Formula	Symmetry	System	Theory	Remark	Result	experiment
LaGaN2	P3121	-3.6% uniaxial strain along [0001], other dimensions held	GGA-PBEsol	-	computed E_gap 2.8 eV	-
Sc2IrAgAl4	#38	-0.5% biaxial strain in the (010) plane	GGA-PBEsol	-	density of states within about 0.2 eV of the Fermi energy 0.454 states/eV per atom; strain energy 0.548 meV atom⁻¹; direction-averaged in-plane stress σ_ip (positive for tension) -0.908 GPa	-
Hf3Zr3PdSb2	#189	-	r²SCAN	-	unit-cell parameter a 7.786 angstrom; cell length c 3.686 angstrom; D_calc 9.944 g/cm3; mean nearest-neighbour (NN) spacing 2.849 angstrom; smallest first-neighbour distance of zirconium 2.998 angstrom; maximum first-shell Zr–neighbour separation r_max 3.686 angstrom	-
UCu4Al8	#139	-	PBEsol+SOC	-	density of states within about 0.4 eV of the Fermi energy 0.652 states/eV per atom; max. atomic spin moment m_s 1.990 Bohr magnetons; maximum absolute m_orb over all atomic sites 2.585 Bohr magnetons	-
L12 TiPd3	-	-2% biaxial strain in the (111) plane	optPBE-vdW	-	mean atomic volume 15 Å³/atom	unstrained TiPd3 (Pm-3m): volume = 13.94 Å³/atom (diffraction)
TiMnAg6	#123	-	MACE-MPA-0 (machine-learned potential)	-	mean atomic volume 18 Å³/atom	-
MnPt2Ni4	#12	-	GGA-PBEsol	-	unit-cell parameter a 8.516 angstrom; unit-cell parameter b 2.665 angstrom; cell length c 7.552 angstrom; D_calc 13.20 g/cm3; mean nearest-neighbour (NN) spacing 2.491 angstrom; lattice parameter β (conventional cell) 93.72 degrees	-
CsKCa2Bi2	#99	-	LDA+SOC	-	E_f -0.8 eV atom⁻¹	-
HfZrTi2Se8	-	ultrathin sheet, +0.5% uniaxial strain in its plane, at right angles to a shortest lattice vector	HSE	-	computed lowest direct band-gap energy E_dir 0.638 eV; strain energy 0.170 meV atom⁻¹; 2D uniaxial stress σ (positive in tension) 0.362 N/m	-
MnRu5Si4	P4/mmm	-	HSE	not the ground state; doubtful	DOS spin polarization near E_F 26.93 %	-
SnCdSeTe	P21/m	on the lattice of SnGeSeTe	r²SCAN+rVV10	-	density of states within about 0.2 eV of the Fermi energy 0.102 states/eV per atom	-
La3Ga4	#71	-	SOGGA	doubtful: it includes the strain energy of another functional's geometry	E_f -0.6 eV atom⁻¹	-
C10H5ClO3	#2	-	optB88-vdW	-	CBM effective mass 6.30 m0	-
Nb3B4	#71	-1% biaxial strain in the (100) plane	HSE12s	-	computed E_gap 0.0 eV	unstrained Nb3B4 (Immm): band gap = 0 eV (metallic, no gap)
CaLaIrZn	#38	-	r²SCAN	-	unit-cell parameter a 4.137 angstrom; unit-cell parameter b 4.176 angstrom; cell length c 11.38 angstrom; D_calc 7.374 g/cm3; mean nearest-neighbour (NN) spacing 2.824 angstrom; smallest first-neighbour distance of calcium 3.073 angstrom	-
Pb2Hg2STe3	#12	-	SOGGA	-	density of states within about 0.2 eV of the Fermi energy 0.327 states/eV per atom	-